crystal  space group  case  functional  remark  computed smallest direct gap [eV]  expt.
anatase titanium dioxide  -  -  r2SCAN  -  2.784  smallest direct gap = 3.98 eV (anatase, experiment quoted from earlier work)
hexagonal gallium phosphide  -  (0001) plane strained biaxially by +1.5%  GW (G₀W₀@PBEsol)  -  1.714  GaP (P63mc): band gap = 2.19 eV (nanostructure, film, 10 K, photoluminescence excitation)
Ga4Al2P5Sb  #8  (010) plane strained biaxially by -0.8%  HSE06@PBE  -  1.438  -
Mo2S2SeTe  #156  +3% biaxial (0001) strain at constant perpendicular cell length  HSE06@PBE  -  1.500  -
ilmenite CdSnO3  R-3  -  PBE0@PBE  -  3.236  band gap = 3.07 eV (ilmenite)
HZO  #7  (010) plane strained biaxially by +1.5%  HSE06@PBE  -  6.048  -
magnesium cyanamide  #166  -  HSE06@PBE  -  5.777  -
zinc-blende aluminum phosphide  #216  -  HSE06@PBE  -  4.140  smallest direct gap = 3.63 eV (zincblende, 4 K, optical)
Cd2ZnS3  #44  under 1.5 GPa  PBEsol+D3(BJ)  -  1.131  -
GeSi2N4  R3m  +3.6% biaxial strain in the (11-20) plane, other dimensions held  HSE06@PBE  -  3.523  -
Ba2H3NO6  #189  +3.6% biaxial (0001) strain at constant perpendicular cell length  HSE06@PBE  -  4.875  -
KBiO2  R-3m  at 15 GPa  HSE06@PBE  -  2.802  -
2H-tin disulfide  #164  -2.4% biaxial (0001) strain at constant perpendicular cell length  GW (G₀W₀@PBE)  -  2.785  unstrained SnS2 (CdI2 type (C6), P-3m1): smallest direct gap = 2.88 eV (direct transition, optical absorption)
Pb2HfSnO6  #25  -  HSE06  -  3.523  -
In2GaAl3P2N4  P1  +3.6% biaxial strain in the (001) plane, other dimensions held  HSE06@PBE  -  1.800  -
Sn2SSe  -  sheet, on the lattice of Ge2SSe  PBE0@PBE  -  2.460  -
anti-CdCl2-type Cs2O  R-3m  -1.5% biaxial strain in the (0001) plane  HSE06@PBE  -  2.945  unstrained Cs2O (R-3m): smallest direct gap = 2.2 eV (powder, 4.2 K, optical absorption)
BiSb3Te6  -  two-dimensional structure  HSE06  -  1.253  -
hexagonal zinc telluride  #186  -  HSE03  -  2.106  ZnTe (P63mc): band gap = 2.3 eV (nanostructure, micro-photoluminescence of single nanowires at room temperature)
InGa3Al2As6  P3m1  -1% biaxial strain in the (11-20) plane  LDA  -  0.179  -
NaLiMg2F6  #38  (100) plane strained biaxially by -2%  HSE06@PBE  -  9.693  -
WSSe  #187  -  revPBE  -  0.962  WSSe (alloy, P63/mmc): optical gap = 1.77 eV (1 layer, micro-photoluminescence peak)
double perovskite Ba2ScNbO6  Fm-3m  -  HSEsol  -  4.216  -
Os4GeSi3  #146  (11-20) plane strained biaxially by -1.5%  PBE  -  0.513  -
YScGaN3  #156  lattice parameters set to YScInN3 values  HSE03  -  2.778  -
beta-mercury sulfide  #216  -  HSE06  -  0.415  HgS (F-43m): optical gap = 0.54 eV (film, absorption edge from transmission and reflection)
Ge2SbScTe5  #156  lattice parameters set to Ge2SbGaTe5 values  HSE06  doubtful: the step to a band edge, which was taken from another method's bands, may not hold here  0.501  -
In2BN3  #36  -  HSE06@PBE  -  2.092  -
GaAlN2  #156  (0001) plane strained biaxially by +1.6%  HSE06@PBE  -  3.961  -
Pb2P2S7  #5  +0.5% [001] uniaxial strain  HSE06@PBE  -  2.759  -
Li2TaVO6  #146  -  PW91  -  2.557  -
tungsten disulfide  #194  (0001) plane strained biaxially by +0.5%  r2SCAN  -  1.855  unstrained WS2 (P63/mmc): smallest direct gap = 2.0 eV (300 K, A exciton transition energy, exciton binding not added)